DFT results

DFT-PBEsol predicts that Y2C3N6 (C2/m) (-2.4% biaxial strain in the (001) plane) has a strain energy of 7.919 meV atom⁻¹ and an average in-plane stress (tensile positive) of -4.408 GPa.
HSEsol predicts that InTlBi2 (I-42d) has a density of states within about 0.2 eV of the Fermi energy of 0.068 states/eV per atom.
DFT-PBEsol predicts that Y4N2Br5Cl (Cm) has an average volume per atom of 25.0 A^3/atom.
DFT-r2SCAN predicts that ZrTe (P-6m2) (+0.75% [11-20] uniaxial strain) (remark: without LO-TO splitting) has a highest-frequency Γ mode without LO–TO splitting of 203 1/cm.
DFT-r2SCAN predicts that ZrWGe2Si2 (C2/m) has an average volume per atom of 15.9 A^3/atom.
DFT-HSE06 predicts that ScAu4Sn (P6/mmm) has an E_f of -0.37 eV atom⁻¹.
In experiments on BPO4 (I-4), the volume is 10.38 Å³/atom (diffraction). DFT-r2SCAN predicts that cristobalite-type BPO4 (I-4) has an average volume per atom of 10.5 A^3/atom.
SevenNet-0 (machine-learned potential) predicts that CaIn2PbBr6 (R3) has an E_f of -1.28 eV atom⁻¹.
DFT-PBEsol gives Pb2CdS2Se (Cm) a Debye temperature (elastic) of 186.3 K.
DFT-PBEsol predicts that V6AgNi (Pm-3) (remark: doubtful) has an electron-phonon coupling constant λ of 1.486 and a 300 K electron mean free path of 0.737 nm.
DFT-PBEsol predicts that Sn4Se5S3 (Cm) has an average volume per atom of 25.2 A^3/atom.
DFT-r2SCAN gives ScIn2N3 (Imm2) (remark: without LO-TO splitting) a highest-frequency Γ mode without LO–TO splitting of 587 1/cm.
SevenNet-l3i5 (machine-learned potential) gives Al4N2PSb (Cm) (remark: without LO-TO splitting) a highest-frequency Γ mode without LO–TO splitting of 522 1/cm.
Measurements on unstrained GdTaO4 (C2/c) find a saturation moment per atom of 1.147 μB (powder, saturating magnetisation at 2 K and 9 T). OFR2 gives M'-type GdTaO4 (sheared by +1.5% between the [010] and [100] axes) a net magnetic moment μ of 1.17 μ_B/atom.
DFT-r2SCAN predicts that V2Ru3 (I4/mmm) has a density of states within about 0.2 eV of the Fermi energy of 0.775 states/eV per atom.
DFT-PBEsol gives AlB4N5 (I-4m2) ((001) biaxial strain, ε = -1.5%) an average volume per atom of 6.5 A^3/atom.